First-principles data

At the LDA level, RuZrBa₂O₆ (P4/mmm) (remark: doubtful: it includes the strain energy of another functional's geometry) shows an E_form of -2.9 eV atom⁻¹.
At the SevenNet-0 (machine-learned potential) level, ordered Ca₃Sn₀.₅Ge₀.₅O (Fm3̄m) shows an E_form of -1.6 eV atom⁻¹.
At the GGA-PBE level, Ta₄ZrC₅ (Immm) shows an E_form of -0.7 eV atom⁻¹.
According to GGA-PBE, ordered Cd₀.₂₅Zn₀.₇₅S₀.₅Se₀.₅ (P3m1) has an E_form of -0.7 eV atom⁻¹.
At the PET-OMat-S (machine-learned potential) level, Pt₅Ni₃GeSi₃ (Pm) shows an E_form of -0.5 eV atom⁻¹.
At the SCAN level, ordered Al₀.₅In₀.₅ScO₃ (R3) (remark: doubtful: it includes the strain energy of another functional's geometry) shows an E_form of -3.2 eV atom⁻¹.
At the GGA-PBEsol level, an atomically thin sheet of SnNb₃Se₈ shows an E_form of -0.6 eV atom⁻¹.
At the PBE+D3(BJ) level, ordered RuBr₁.₅I₁.₅ (Amm2) shows an E_form of -0.4 eV atom⁻¹.
At the GGA-PBE level, Si4Sn3Ge (P-43m) shows an E_form of 0.1 eV atom⁻¹.
According to GGA-PBEsol, ordered W₀.₇₅Mo₀.₂₅B₂ (P3m1) has an E_form of -0.4 eV atom⁻¹.
According to GGA-PBE, InSc₂N₃ (Immm) has an E_form of -1.1 eV atom⁻¹.
According to GGA-PBE, InIr₂Co₂Fe₃ (Pmmm) (remark: doubtful: it includes the strain energy of another functional's geometry) has an E_form of 0.1 eV atom⁻¹.
At the SevenNet-0 (machine-learned potential) level, Mo₃Nb₂ (C2/m) shows an E_form of -0.2 eV atom⁻¹.
According to GGA-PBE, Ti₄AuAgY₂O₁₂ (Pm) (remark: doubtful: it includes the strain energy of another functional's geometry) has an E_form of -2.6 eV atom⁻¹.
At the MACE-MPA-0 (machine-learned potential) level, an atomically thin sheet of PtMnSe₂S₂ shows an E_form of -0.4 eV atom⁻¹.
At the r²SCAN level, VNbC (P3m1) shows an E_form of -0.6 eV atom⁻¹.
At the RPBE level, strontium zinc tungstate (P2₁/c) (remark: doubtful: it includes the strain energy of another functional's geometry) shows an E_form of -2.2 eV atom⁻¹.
According to LDA, Ge3N4 (P31c) (remark: doubtful: it includes the strain energy of another functional's geometry) has an E_form of -0.3 eV atom⁻¹. As measured, Ge3N4 (phase not stated) has a formation enthalpy of -65.3 kJ/mol (298 K).
According to LDA, WMo3Te4SSe3 (Pm) (remark: doubtful: it includes the strain energy of another functional's geometry) has an E_form of -0.5 eV atom⁻¹.
At the PET-MAD-S 1.6 (machine-learned potential) level, Zn₂Cd₄Se₃Te₃ (Cm) shows an E_form of -0.7 eV atom⁻¹.
At the PET-OMAD-S (machine-learned potential) level, Sn₂SiGe₃ (Imm2) shows an E_form of 0.1 eV atom⁻¹.
According to SevenNet-0 (machine-learned potential), an atomically thin sheet of WNb₃Te₆S₂ has an E_form of -0.6 eV atom⁻¹.
According to MACE-MPA-0+D3(BJ) (machine-learned potential), niobium pentoxide (Pmmn) has an E_form of -2.7 eV atom⁻¹. In experiments on Nb2O5 (phase not stated), the formation enthalpy is -455.2 kcal/mol (298 K, combustion calorimetry).
According to r²SCAN, Al4SbAs3 (P-43m) has an E_form of -0.5 eV atom⁻¹.
At the r²SCAN level, SnCdSiGeO₇ (P1) shows an E_form of -2.1 eV atom⁻¹.
At the LDA level, tantalum hemicarbide (P3̄1m) shows an E_form of -0.6 eV atom⁻¹. As measured, Ta2C (P-3m1) has a formation enthalpy of -200 kJ/mol (give or take 0.033, derived from data at 1,740 to 1,900 K, at 298 K, from equilibrium pressures of CO).
According to LDA, osbornite (titanium nitride) has an E_form of -2.2 eV atom⁻¹. In experiments on it, the formation enthalpy is -336 kJ/mol (NaCl type, 298 K).
According to SevenNet-0 (machine-learned potential), NbYLa₂O₇ (Ama2) has an E_form of -3.3 eV atom⁻¹.
At the GGA-PBEsol level, HfTa2C3 (I4/mmm) shows an E_form of -0.8 eV atom⁻¹.
At the RPBE+D3 level, ordered BiSbTe₂.₇₅Se₀.₂₅ (Pm) (remark: doubtful: it includes the strain energy of another functional's geometry) shows an E_form of -0.2 eV atom⁻¹.
At the vdW-DF-C09 level, yttrium niobate (P2₁) (remark: doubtful: it includes the strain energy of another functional's geometry) shows an E_form of -3.4 eV atom⁻¹.
At the GGA-PBE level, rocksalt hafnium nitride (Fm3̄m) shows an E_form of -1.7 eV atom⁻¹. Experiment gives it a formation enthalpy of -88.2 kcal/mol, or -1.91 eV/atom (B1, 298 K).